First-principles data

Crystal & Symmetry & Case & observed & Functional & Remark & Result \\
\hline
NbSbS & Immm & - & - & DFT-HSE06 & - & cell volume per atom 19.8 Å^3/atom \\
VMgO$_3$ & Cmcm & -3% uniaxial strain along [001] & unstrained VMgO3 (Cmmm): volume 13.88 Å³/atom (diffraction) & HISS & - & cell volume per atom 13.5 Å^3/atom \\
Al$_4$CuPdCa$_2$ & Amm2 & - & - & DFT-HSE06 & - & enthalpy of formation -0.54 eV per atom \\
Mn$_6$N & P$\bar{3}$1m & +1.6% biaxial strain in the (0001) plane & - & DFT-PBEsol & without LO-TO splitting & maximum zone-center phonon frequency (no LO-TO splitting) 674 cm^-1 \\